Computed values

In experiments on unstrained Ni3In (P63/mmc), the band gap is 0 eV (a metal, no gap). GGA-PBEsol predicts that Ni3In (P63/mmc) (+3% biaxial strain in the (0001) plane) has a computed electronic band gap of 0.00 eV. CHGNet 0.3.0 (machine-learned potential) gives SrCaFeGeO6 (F-43m) a lowest optical phonon frequency at Γ (imaginary shown as negative) of -155.8 cm⁻¹. r²SCAN predicts that ZnCdMnNbO6 (P1) (AFM, alternating (100) planes) has a density ρ of 6.196 g cm⁻³ and an avg. NN distance r_NN of 1.948 Å. GGA-PBEsol gives tin platinum telluride (SnPt3Te8) (P2/m) (under biaxial strain of -3% in the (010) plane) (remark: doubtful: it relaxed to a cell whose proportions differ from the given one's by over 8%) a volume per atom of 24.7 A^3/atom. r²SCAN gives magnesium cadmium sulfide (MgCdS2) (Cm) an energy per atom referenced to the Pmc21 atomic arrangement of 2.651 meV/atom. GGA-PBEsol gives SrCu2GeTe4 (I-42m) a G_VRH of 7.11 GPa, a VRH-averaged elastic modulus E of 20.14 GPa, a C11 of 84.24 GPa, a C12 of 59.69 GPa, a C13 of 33.50 GPa and a C33 of 31.24 GPa. MACE-MPA-0 (machine-learned potential) predicts that hafnium gallium silicide (Hf6Ga2Si) (P4/mmm) has a volume per atom of 21.3 A^3/atom. r²SCAN predicts that calcium lanthanum selenide (CaLa3Se4) (Cmmm) (remark: without LO-TO splitting) has a maximum zone-center phonon frequency (no LO-TO splitting) of 189 cm⁻¹. Measurements on AgGaTe2 (I-42d) find a formation enthalpy of -140.2 kJ/mol. r²SCAN predicts that AgGaTe2 (F-43m) has an enthalpy of formation of -0.23 eV/atom. vdW-DF gives GaAl3BSb5 (R3m) a N(E) within ~0.2 eV of E_F of 0.035 states/eV per atom. r²SCAN gives HfTaMn2 intermetallic (Cmmm) (remark: doubtful: it includes the strain energy of another functional's geometry) an energy per atom referenced to the P4/mmm atomic arrangement of 5.491 meV/atom. GGA-PBEsol gives americium dioxide (AmO2) (P42/mnm) a net magnetization of 1.67 Bohr magnetons per atom.